Computed values

At the r2SCAN meta-GGA level, ScGaN2 (space group P3m1) shows a compression modulus of 179 GPa.
At the r2SCAN meta-GGA level, Cu3BeSe4 (space group I-42m) shows a compression modulus of 77 GPa.
According to r2SCAN+rVV10, Sr3La(CN2)2F5 (space group Cm) has a compression modulus of 86 GPa.
According to r2SCAN meta-GGA, 4H hexagonal Ag has a compression modulus of 103 GPa. Experimentally, Ag (Fm-3m) has a bulk modulus of 101 GPa.
According to r2SCAN meta-GGA, Sc12Cu5Sn (space group Immm) has a compression modulus of 75 GPa.
At the r2SCAN meta-GGA level, Sc6Te5S (space group C2/m) shows a compression modulus of 65 GPa.
According to r2SCAN+U, NaFeF3 (space group Cmcm) has a compression modulus of 68 GPa.
According to r2SCAN+rVV10, Sc5Sb2 (space group Cmcm) has a compression modulus of 75 GPa.
At the r2SCAN+rVV10 level, KBS2 (space group R-3c) shows a compression modulus of 21 GPa.
At the r2SCAN meta-GGA level, SrRh2O4 (space group Pmmn) shows a compression modulus of 136 GPa.
According to r2SCAN+rVV10, BaCu2SnSe4 (space group Ama2) has a compression modulus of 44 GPa.
According to r2SCAN+rVV10, Ho5Sb4Se (space group I4/m) has a compression modulus of 72 GPa.
At the r2SCAN+rVV10 level, Y7HgS5 (space group Cmcm) shows a compression modulus of 90 GPa.
According to r2SCAN+U, FeZr7Mo8O32 (space group C2) has a compression modulus of 243 GPa.
At the r2SCAN+rVV10 level, PdBr (space group R-3m) shows a compression modulus of 37 GPa.
At the r2SCAN meta-GGA level, LuMn6Sn6 (space group P6/mmm) shows a compression modulus of 65 GPa.
At the r2SCAN meta-GGA level, ZrTa3N6 (space group Ia-3) shows a compression modulus of 278 GPa.
According to r2SCAN meta-GGA, GaRu2O6 (space group P321) has a compression modulus of 241 GPa.
At the r2SCAN meta-GGA level, ZnAl3 (space group Pm-3m) shows a compression modulus of 89 GPa.
At the r2SCAN meta-GGA level, Zr2Ga (space group I4/mcm) shows a compression modulus of 112 GPa.
At the r2SCAN meta-GGA level, Ca2RuO4 (space group Pbca) shows a compression modulus of 138 GPa.
At the r2SCAN meta-GGA level, Ir8As23Se (space group Pm) shows a compression modulus of 140 GPa.
At the r2SCAN+rVV10 level, RbCu2TaTe4 (space group Ama2) shows a compression modulus of 24 GPa.
At the r2SCAN+rVV10 level, shandite-type Rh3Sn2S2 shows a compression modulus of 125 GPa.